First-principles data

Q: What does r²SCAN give for GaSrSi in No. 187?
A: The V/N is 23.9 Å³ per atom.

Q: What does r²SCAN give for CoCaRbH6 in No. 216?
A: The V/N is 11.8 Å³ per atom.

Q: What does r2SCAN+U give for CoCs5Cl4F4 in No. 123?
A: The V/N is 26.7 Å³ per atom.

Task: estimate the HSE result for Ba2SiO4 in Imm2.
Answer: V/N 19.6 Å³ per atom
When Ba2SiO4 (Pnma) is measured, the volume is 15.84 Å³/atom (diffraction).

Q: What does r²SCAN give for AlZnSc in No. 74?
A: The V/N is 17.2 Å³ per atom.

Task: estimate the r2SCAN+rVV10 result for beta-nickel(II) pyrophosphate.
Answer: V/N 10.3 Å³ per atom
In the lab, Ni2P2O7 (P21/c) shows a volume of 10.71 Å³/atom (diffraction).

Q: What does r²SCAN give for Fe4KGeO8 in No. 143?
A: The V/N is 12.3 Å³ per atom.

Q: What does r2SCAN+U give for Ca2FeZrO6 in P21/c?
A: The V/N is 11.8 Å³ per atom.

Q: What does r2SCAN+U give for Mn3Rb2F12 in No. 166?
A: The V/N is 15.6 Å³ per atom.

Task: estimate the r2SCAN+rVV10 result for Tl2HfS3 in P21/m.
Answer: V/N 25.1 Å³ per atom

Task: estimate the r2SCAN+rVV10 result for BiSbPoS2 in No. 14.
Answer: V/N 29.3 Å³ per atom

Q: What does r²SCAN give for PdMnGe in No. 189?
A: The V/N is 15.4 Å³ per atom.
Experimentally, it has a volume of 15.17 Å³/atom (diffraction).

Q: What does GGA-PBE give for Hf3Mn2O8 in No. 12?
A: The V/N is 13.8 Å³ per atom.

Task: estimate the HSEsol result for AlKS2 in No. 19.
Answer: V/N 24.4 Å³ per atom

Q: What does r²SCAN give for YCr2Si2C in P4/mmm?
A: The V/N is 13.9 Å³ per atom.

Q: What does r²SCAN give for MoMgNa2O5 in No. 129?
A: The V/N is 13.4 Å³ per atom.

Q: What does r²SCAN give for MnN2 in C222?
A: The V/N is 13.1 Å³ per atom.

Task: estimate the r²SCAN result for Li2CuBN2 in P42/mnm.
Answer: V/N 9.7 Å³ per atom

Task: estimate the r²SCAN result for coesite (silicon dioxide).
Answer: V/N 11.5 Å³ per atom
When SiO2 (C2/c) is measured, the volume is 11.38 Å³/atom (diffraction).

Task: estimate the r²SCAN result for NiLi2H7 in No. 225.
Answer: V/N 6.2 Å³ per atom

Q: What does r2SCAN+rVV10 give for TaTlCs2Se4 in No. 121?
A: The V/N is 36.2 Å³ per atom.

Task: estimate the r²SCAN result for TaCoCsTe4 in No. 82.
Answer: V/N 38.3 Å³ per atom

Task: estimate the r²SCAN result for Pa3Ge7Si2 in P4/mmm.
Answer: V/N 18.8 Å³ per atom

Task: estimate the GGA-PBE result for Ca2LiP in No. 194.
Answer: V/N 26.2 Å³ per atom